According to DD-RSH-CAM, PtSiTi (F-43m) (+3% biaxial strain in the (110) plane, other dimensions held) has a calculated Eg^dir of 2.172 eV.

At the GW (G0W0@HSE06) level, BiAsO4 (I41/a) shows a calculated Eg^dir of 5.315 eV.

According to PBE0, Ga5PAsSb3 (Imm2) (on the lattice of Al5PAsSb3) has a calculated Eg^dir of 1.377 eV.

At the HSE06 level, NaLuPo2 (R-3m) (+0.8% uniaxial strain along [11-20]) shows a calculated Eg^dir of 2.036 eV.

At the r²SCAN+D3(BJ) level, C2HgN2Se2 (P21/c) shows a calculated Eg^dir of 2.577 eV.

According to DD-r²SCANH, K2TlInCl8 (I-4) (at 2 GPa) has a calculated Eg^dir of 5.715 eV.

At the SOGGA11-X level, HSe2Ta (R3m) (on the lattice of TaS2H) shows a calculated Eg^dir of 4.213 eV.

At the HSE06 level, AsB4P2Sb (Amm2) (at 2.5 GPa) shows a calculated Eg^dir of 1.400 eV.

According to GFN1-xTB (tight binding), Ge7Si3 (R3m) has a calculated Eg^dir of 0.611 eV.

According to r²SCAN+D3(BJ)-ATM, Cu2GeS2Se2Zn (Fmm2) has a calculated Eg^dir of 0.445 eV. In experiments on Cu2GeS2Se2Zn (alloy, I-4), the band gap is 1.69 eV (film, external quantum efficiency edge).

At the MS2 level, BeCd4Se5 (I-4) shows a calculated Eg^dir of 1.381 eV.

According to AK13, CaO4Sn3 (P-62c) has a calculated Eg^dir of 2.208 eV.

At the LDA level, α-OPb (+1.5% biaxial strain in the (110) plane) shows a calculated Eg^dir of 2.156 eV. Experiment gives unstrained OPb (P4/nmm) a smallest direct gap of 2.84 eV (300 K, optical absorption).

According to GW (G0W0@PBE), LiBeP (P4/nmm) (-0.75% uniaxial strain along [001]) has a calculated Eg^dir of 2.408 eV.

According to LDA, Be2LiNaSb2 (P-3m1) has a calculated Eg^dir of 1.482 eV.

According to HSE06, Al4InP2Sb3 (R3m) (at 4 GPa) has a calculated Eg^dir of 1.103 eV.